Formula & Space group & lab value & Theory & Formation energy from the elements [eV atom⁻¹] \\
\hline
D023 ZrAl3 & I4/mmm & formation enthalpy = -206.4 kJ/mol (D023 tetragonal (tI16), 298 K, solution calorimetry in liquid Al) & rev-vdW-DF2 & -0.50 \\
hexagonal MgB$_{2}$ & - & formation enthalpy = -13.3 kcal/mol (298 K) & revTPSS & -0.15 \\